Simulation summary

Q: What does PET-OMAD-S (machine-learned potential) give for RbAuI2 (P63/mmc)?
A: The cell volume per atom is 60.1 Å³/atom.

Task: estimate the PBEsol result for Ba4SbTe2Cl (#139).
Answer: ΔHf -1.72 eV/atom

Q: What does HSE06 give for SrMgSF2 (P4mm)?
A: The theoretical bandgap is 4.58 eV.

Q: What does PBEsol give for Ca4AsSeSCl (#119) (-1% [100] uniaxial strain) (remark: without LO-TO splitting)?
A: The highest Γ-point phonon frequency is 233 cm⁻¹.

Task: estimate the LDA result for CsAgH2I4 (#97).
Answer: ΔHf -0.56 eV/atom

Task: estimate the r2SCAN result for Ti4InSiN2 (#187).
Answer: electron-phonon resistivity at 300 K 38.6 uOhm cm

Q: What does PBEsol+SOC give for Er2BiN2 (#139)?
A: The magnetization M is 1.07 μ_B/atom.

Q: What does PBEsol give for InAl4PAs4 (R3m) (+3% biaxial strain in the (0001) plane) (remark: without LO-TO splitting)?
A: The highest Γ-point phonon frequency is 419 cm⁻¹.

Q: What does r2SCAN give for ordered Rb0.75Li0.25I2 (#8)?
A: The cell volume per atom is 49.7 Å³/atom.

Q: What does HSE06 give for ordered Ga0.5Al0.5BN2 (#38) (under biaxial strain of -2.25% in the (001) plane, other dimensions fixed)?
A: The theoretical bandgap is 4.29 eV.

Task: estimate the WC result for ordered Mg0.25Zn0.75O (#215) (-3% [001] uniaxial strain).
Answer: theoretical minimum vertical band gap 1.306 eV
As measured, Mg0.25Zn0.75O (alloy, wurtzite, P63mc) has a band gap of 3.8 eV (film, 300 K, optical absorption).

Task: estimate the rSCAN result for Zn2Al (#164).
Answer: cell volume per atom 15.0 Å³/atom

Q: What does r2SCAN give for L12 Fe3Al?
A: The magnetization M is 1.80 μ_B/atom.
As measured, Fe3Al (Fm-3m) has a saturation moment per atom of 1.3 μB.

Task: estimate the PBEsol result for zinc-blende SiGe (F-43m).
Answer: ΔHf 0.02 eV/atom

Task: estimate the PBEsol result for L12 Ni3Fe (Pm-3m) (+2.4% biaxial strain in the (001) plane, other dimensions held).
Answer: DOS within ~0.2 eV of EF 0.760 states/eV per atom, mean carrier speed at the Fermi energy 2.932 10⁵ m/s, degree of spin polarisation around EF -58.23 %, maximum spin magnetic moment on a single atom 2.934 μ_B, elastic strain energy 17.74 meV/atom and average in-plane stress (tensile positive) 10.39 GPa
In experiments on unstrained Ni3Fe (Cu3Au type, Pm-3m), the ordered moment is 2.97 μB (for Fe, ordered, neutron diffraction).

Q: What does PET-MAD-S 1.6 (machine-learned potential) give for Ta2SiC (#71)?
A: The K0 is 143 GPa.